the strontium ruthenium tin oxide Sr2RuSnO6 (P4/mmm) was studied in AM05, where its density of states within about 0.2 eV of the Fermi level equals 0.395 states/eV per atom.
Within PBE, NbMoPt4Si6 (Pm) is found to have a volume of 15 Å³ per atom.
Within PET-OMAD-S (machine-learned potential), KPt2S3 (R-3m) is found to have a volume of 23 Å³ per atom. When it is measured, the volume is 22.63 Å³/atom (diffraction).
the manganese nickel silver phosphide Mn3Ni2AgP3 (Amm2) was studied in PBEsol, where its lattice constant a equals 3.426 Å, its lattice constant b equals 10.01 Å, its lattice constant c equals 6.288 Å, its density equals 7.438 g/cm³, its mean distance to the nearest neighbour equals 2.253 Å and its shortest distance from Ag to its first shell of neighbours equals 2.390 Å.
Within HSE06@PBE, ordered ZnSe0.2Te0.8 (Imm2) is found to have a theoretical smallest direct gap of 1.876 eV.
PHF2 (P212121) (-2% equibiaxial strain in (001)) was studied in rev-vdW-DF2, where its energy relative to the unstrained cell equals 0.914 meV/atom and its mean in-plane stress, positive in tension equals -0.534 GPa.
Zr4C3N (R-3m) (-0.75% equibiaxial strain in (0001)) was studied in vdW-DF2, where its volume equals 14 Å³ per atom.
Within PBEsol, the niobium manganese boride NbMnB (P-62m) is found to have a formation energy of -0.6 eV per atom.